First-principles data

Compound & Symmetry & System & Method & Result & experiment \\
\hline
Ta5Ge3 (101) & I4/mcm, No. 140 & - & DFT (r2SCAN) & work function Φ 4.22 eV & - \\
AlB2 & P6/mmm & wavelength: 215, thickness: 10 & r2SCAN, from the optical spectrum & conduction-electron plasma energy 9.19 eV & - \\
SrLa3MgAlO8 & Amm2 & - & DFT (r2SCAN) & phononic thermal conductivity κph parallel to the crystallographic a axis at 300 K from the BTE at the r2SCAN level 2.66 W/(m K); lattice thermal cond. κ_latt ∥ b (T = 300 K, r2SCAN, Boltzmann eq.) 2.76 W/(m K); c-axis phonon thermal conductivity κph at T = 300 K (Boltzmann transport equation, r²SCAN meta-GGA) 2.05 W/(m K); phonon MFP at 50% of cumulative κL at 300 K from the Boltzmann transport equation with r2SCAN 6.5 nm; isotopically pure average lattice thermal conductivity at 300 K (r2SCAN, BTE) 2.50 W/(m K); 4ph scattering rate Γ_4ph normalised by the total rate for heat-carrying modes at 300 K (BTE with r2SCAN force constants) 21.8 % & - \\
PtPb & P63/mmc, No. 194 & - & the RPA on formation and cohesion (on r2SCAN's orbitals) & E_f (RPA) -0.27 eV/atom; E_coh (RPA) 4.56 eV/atom & formation enthalpy -0.36 eV per atom (give or take 0.034, by direct synthesis calorimetry) \\
GaAlSb2 & R3m, No. 160 & - & Boltzmann equation in the hybrid HSE06 & off-diagonal fraction κOD/κL at 300 K from phonon Boltzmann transport at the HSE06 level 0.00 %; κL anisotropy (max/min) at 300 K from the HSE06 phonon BTE 1.07; HSE06 Boltzmann-transport lattice thermal conductivity κl along the poorest-conducting direction at 300 K 41.41 W/(m K); HSE06-BTE average phonon linewidth normalized by frequency at 300 K 0.40 %; average κL at 300 K (HSE06, BTE) 43.21 W/(m K); isotropically averaged κph for 20 nm grains at 300 K at the HSE06 level 4.36 W/(m K) & - \\
K3BrCl2 & Immm, No. 71 & - & optB86b-vdW & formation energy -2.05 eV/atom & - \\
AgZn3InS5 & P1, No. 1 & - & DFT (r2SCAN) & formation energy -0.81 eV/atom & - \\
Li2Si & R-3m, No. 166 & - & DFT (r2SCAN) & magnetization M 0.00 μ_B/atom & - \\
CeSc2S4 (130) & Cmcm, No. 63 & - & DFT (r2SCAN) & surface energy σ 0.64 J m-2 & - \\
Pm6HgSe4 & Cmcm, No. 63 & - & Meep, on r2SCAN & extinction ratio of the wire grid at 365 nm 11.4 dB; wire-grid polarizer transmittance at 365 nm 61 % & - \\
HgAl2S4 & I-4 & - & DFT (r2SCAN) & bulk modulus B 44 GPa & - \\
sapphire (alumina) & - & - & DFT (r2SCAN) & high-frequency relative permittivity 3.06; lowest optical phonon frequency at Γ 308 1/cm; max. Gamma-point phonon frequency (incl. LO/TO splitting) 907 1/cm & electronic permittivity 3.1 (single crystal, 300 K) \\
Nb2SiC & P63/mmc & - & DFT (r2SCAN) & D_calc 6.74 g/cm³; energy relative to the most stable decomposition products 65 meV per atom; E_coh per atom 6.90 eV/atom; DOS(EF) 0.30 per eV per atom & - \\
hafnium oxysulfide & P213, No. 198 & - & Boltzmann equation in r2SCAN & proportion of κL due to wave-like phonon tunnelling at 300 K (Boltzmann equation, r2SCAN) 1.31 %; lattice thermal conductivity anisotropy ratio κ_max/κ_min at 300 K (BTE, r2SCAN) 1.00; smallest principal value of the lattice thermal conductivity tensor at 300 K from the Boltzmann transport equation with r²SCAN 9.01 W/(m K); average phonon broadening relative to mode frequency at 300 K from the BTE with the r2SCAN functional 0.77 %; average κL at 300 K (BTE, r2SCAN) 9.01 W/(m K); average lattice thermal conductivity at 300 K for a grain size of 20 nm (r2SCAN) 3.08 W/(m K) & - \\
Ca8N5 (110) & C2/m, No. 12 & - & DFT (r2SCAN) & work function Φ 2.03 eV & - \\
Cu2HgSiSe2S2 & C2, No. 5 & - & DFT (r2SCAN) & magnetization M 0.00 μ_B/atom & - \\